Compound	Symmetry	System	Theory	Remark	Result	expt.
AlCo2Ti	P4/mmm, #123	-	DFT (PBEsol)	-	density of states within about 0.2 eV of the Fermi energy 0.677 states/eV per atom; average band velocity magnitude at EF 2.789 10⁵ m/s; spin polarisation in the vicinity of the Fermi level 17.85 %; maximum spin magnetic moment on a single atom 0.368 μB	AlCo2Ti (Fm-3m): ordered moment = 0.35 μB (for Co)
Y2ZrO5	Cmcm	-	DFT (PBE)	-	mean atomic volume 15.9 A^3/atom	-
Al3Co3TaTi	Pmm2, #25	at 4.5 GPa	DFT (PBEsol)	-	density of states within about 0.2 eV of the Fermi energy 0.899 states/eV per atom	-
ordered Nb0.4Ta0.6C	C2/m, #12	-	rVV10	-	density of states within about 0.2 eV of the Fermi energy 0.349 states/eV per atom	-
AlMo	Cmmm, #65	on the lattice of TaAl	revPBE	-	density of states within about 0.2 eV of the Fermi energy 0.886 states/eV per atom; average band velocity magnitude at EF 5.317 10⁵ m/s	-
Ni4GeSi3	Pm	-	r2SCAN meta-GGA	doubtful: it includes the strain energy of another functional's geometry	E_f -0.41 eV atom⁻¹	-
ordered Ni2Si0.25Ge0.75	P-6m2, #187	-	DFT (PBEsol)	-	calculated electronic band gap 0.00 eV	-
FeRuLa2Si2	P-4m2, #115	-	DFT (PBEsol)	-	mean atomic volume 20.0 A^3/atom	-
RuMnO3	R3c, #161	-2% biaxial strain in the (0001) plane	RPBE	-	density of states within about 0.2 eV of the Fermi energy 0.391 states/eV per atom; spin polarisation in the vicinity of the Fermi level 95.69 %; maximum spin magnetic moment on a single atom 3.418 μB	-
AlB2-type HfB2	-	-	DFT-LDA	without LO-TO splitting	highest-frequency Γ mode without LO–TO splitting 837 cm⁻¹	-
ZrAlPb2	Pmma	-	PET-OMat-S (machine-learned potential)	-	mean atomic volume 24.8 A^3/atom	-
TiLi4O4	Cmcm, #63	-	PET-OMat-S+D3(BJ) (machine-learned potential)	-	mean atomic volume 9.7 A^3/atom	-
In2GaAlN4	Pc	+1.6% biaxial strain in the (001) plane	HSE06@PBE	-	calculated electronic band gap 1.80 eV	-
L12 InLa3	-	-	r2SCAN meta-GGA	-	B0 40 GPa	-
geikielite (TiMgO3)	R-3, #148	-	HSE06 hybrid DFT	-	calculated minimum direct energy gap 5.272 eV	band gap = 3.7 eV (geikielite)
Ge4SSe2Te	Pm, #6	-1% uniaxial strain along [010]	rev-vdW-DF2	-	electron effective mass m* 0.25 mₑ	-